DFT results

trigonal Ti2NbCN2 in P-3m1 / GGA-PBEsol / formation energy per atom -1.40 eV atom⁻¹
Hg5Se2Te3 in R3m / Stillinger-Weber (force field) / lowest q = 0 optical phonon frequency ν_opt (minus sign if imaginary) 22.40 cm⁻¹
orthorhombic Ti2NiAl3 in Pmm2 / r²SCAN (remark: doubtful: it includes the strain energy of another functional's geometry) / formation energy per atom -0.45 eV atom⁻¹
InGa3N4 in P63mc / GGA-PBEsol / lowest q = 0 optical phonon frequency ν_opt (minus sign if imaginary) 101.0 cm⁻¹
wurtzite ZnTe in P63mc, at 4 GPa / DFT-LDA / mean atomic volume 25.1 Å3/atom [observed: ZnTe (P63mc) at ambient pressure: volume 27.59 Å³/atom (diffraction)]
PbZrO3 in Amm2 / HSE / theoretical minimum direct band gap 3.982 eV
HgSO4 in F-43m, at 4 GPa / TPSS / theoretical band gap E_g 2.25 eV [observed: HgSO4 (Pmn21) at ambient pressure: band gap 4.13 eV (298 K, UV-Vis-NIR transmittance)]
tetragonal ordered PbZr0.5Hf0.5O3 in P4/mmm / mBJ (remark: doubtful) / hole conductivity effective mass (directional harmonic mean) 1.905 m_0